| formula | space group | system | theory | calculated bandgap [eV] | measured |
|---|---|---|---|---|---|
| hcp Au | P63/mmc | - | PBE+D4 | 0.00 | Au (Fm-3m): band gap 0 eV (a metal, no gap) |
| Sc3AlIn2N6 | C2/m | - | GLLB-SC | 2.61 | - |
| tantalum tungsten carbide (Ta$_{3}$WC$_{4}$) | C2/m, No. 12 | C2/m order with 46% unlike pairs | PBE | 0.00 | - |
| rock salt strontium oxide | - | at 20 GPa | PBE | 3.13 | SrO (rocksalt, Fm-3m) at ambient pressure: band gap 6.1 eV (powder, O K-edge XES and XAS) |
| magnesium oxide | R$\bar{3}$m, No. 166 | +1.5% biaxial strain in the (0001) plane, other dimensions held | PBEsol | 3.69 | unstrained MgO (rock-salt, Fm-3m): band gap 7.8 eV (approximate) |
| AlB$_{3}$N$_{2}$As$_{2}$ | Cm, No. 8 | on the lattice of AlB3N2P2 | PBEsol | 0.00 | - |
| Cd$_{3}$SeTe$_{2}$ | Imm2, No. 44 | +2.25% biaxial strain in the (001) plane | PBEsol+D3(BJ) | 0.42 | - |
| HfSiGeO$_{6}$ | P2, No. 3 | - | HSE06@PBE | 6.14 | - |